formula	symmetry	system	method	remark	result	experiment
CoRuMoTi3	#99	vanadium on the molybdenum site, 1-in-4 replacement	PET-OMat-S (machine-learned potential)	-	ΔE_sub 0.19 eV	-
CuAu3Mg	#15	tin on the magnesium site (Sn_Mg), 1-in-6 replacement	r²SCAN	-	ΔE_sub 1.35 eV	-
(100)-oriented GaIn2P2Sb surface	#119	8.4-Å-thick slab	GGA-PBEsol	-	ionization potential 4.54 eV	-
Ti2LaKO6	#12	nitrogen on the oxygen site (N_O) (4-fold site), 1-in-18 replacement	r²SCAN	-	unit-cell edge length a 11.16 Å; lattice parameter b 5.474 Å; cell length c 5.855 Å; average distance from the dopant site to its 2 nearest neighbors 2.050 Å; relative change in mean atomic volume -1.636 %	-
(110)-oriented AgV2O6 surface	#2	9.9-Å-thick slab	TASK	-	net magnetization 0.11 Bohr magnetons per atom	-
SnNaBr3	-	chlorine on the bromine site (Cl_Br) (next to 3 Na and 3 Sn) in a sheet, 1-in-12 replacement	vdW-DF3-opt1	-	ionization potential 6.56 eV	-
B3NPAs	#8	-	PET-MAD-S 1.6 (machine-learned potential)	without LO-TO splitting	highest-frequency Γ mode without LO–TO splitting 1031 cm-1	-
Al3ZnCa3Ge2	#189	neutral aluminum on the germanium site (Al_Ge), 27-atom supercell, referenced to the pure elements	optB86b-vdW	doubtful: it includes the strain energy of another functional's geometry	defect formation enthalpy ΔH_f 1.00 eV	-
pyrochlore Ti2Gd2O7	-	nitrogen on the oxygen site (N_O) (next to 4 Gd), 1-in-28 replacement	HSE	doubtful	computed widest band gap in the vicinity of the Fermi level 3.531 eV; computed HOMO-LUMO energy gap ΔE_HL 0.000 eV; total spin magnetic moment of the cell 55 μ_B; largest single-site spin moment (m_max) 6.839 μ_B	undoped Ti2Gd2O7 (cubic pyrochlore, Fd-3m): band gap = 3.5 eV
PdCu5	Cmmm	(100) surface, 3.7 Å film	r²SCAN+SOC	doubtful: it includes the strain energy of another functional's geometry	surface formation energy 1.74 J/m2	-
NiBaF6	-	(11-20)-oriented slab, thickness ≈ 11 Å	BEEF-vdW	-	ionization potential 8.88 eV	-
Ir4Cu3CaO12	#204	-	r²SCAN	-	unit-cell edge length a 7.445 Å	a = 7.474 Å
Al4Ni3Co	#123	-	optB88-vdW	-	DOS within ~0.4 eV of E_F 0.493 states/eV per atom; spin polarization ratio near the Fermi energy -3.51 %; largest single-site spin moment (m_max) 0.515 μ_B	-
In3Sc4YN8	#10	-	B3LYP	-	computed widest band gap in the vicinity of the Fermi level 2.579 eV; computed HOMO-LUMO energy gap ΔE_HL 2.579 eV	-
(101)-oriented Al2CuSc3 surface	#123	6.1-Å-thick slab	HSE	-	computed electronic band gap 0.00 eV	-
IrPbNaH6	#216	-	r²SCAN	-	average electron effective mass 0.49 m_0	-